First-principles data

1. klockmannite CuSe (space group P6<sub>3</sub>/mmc, #194), (0001) biaxial strain, ε = -0.75%: r2SCAN average volume per atom 19.7 Å³ per atom [experiment: unstrained CuSe (P63/mmc): volume = 19.31 Å³/atom (diffraction)]
2. WNbTe4 (space group P-6m2): rev-vdW-DF2 ΔE<sub>f</sub> -0.24 eV per atom